Formula & Symmetry & System & Functional & Volume [Å³/atom] & observed \\
\hline
rutile (TiO$_2$) & - & +1.5% equibiaxial strain in (001) & PBEsol & 10.6 & unstrained TiO2 (P42/mnm): volume 10.39 Å³/atom (diffraction) \\
NiCuAl2 & R3m & - & PET-OMat-S (machine-learned potential) & 13.4 & - \\
SnSi5C6 & P3m1 & +3% uniaxial strain along [11-20] & GFN1-xTB (tight binding) & 11.8 & - \\
cubic Sb & Pm-3m & - & WC & 28.8 & volume 31.55 Å³/atom (diffraction) \\
cubic V$_3$Pt & Pm-3n & - & LDA & 13.1 & volume 13.89 Å³/atom (diffraction) \\
tetragonal SnBi$_2$Te$_4$ & I-4m2 & - & PET-MAD-S 1.6 (machine-learned potential) & 35.3 & - \\
Si3GeO8 & C2 & - & PBE+D3 & 14.0 & - \\
trigonal HfSnS$_2$Se$_2$ & P3m1 & pressurized to 4 GPa & MACE-MPA-0+D3(BJ) (machine-learned potential) & 21.5 & - \\
TlAlBi2 & P4/mmm & - & PBEsol & 27.3 & - \\
LuInO3 & P63/mmc & - & PBE & 13.9 & - \\
cubic HfTe$_2$ & Pa-3 & - & rSCAN & 29.8 & - \\
hexagonal Mg4TbNi & P-62m & - & PBE & 21.3 & - \\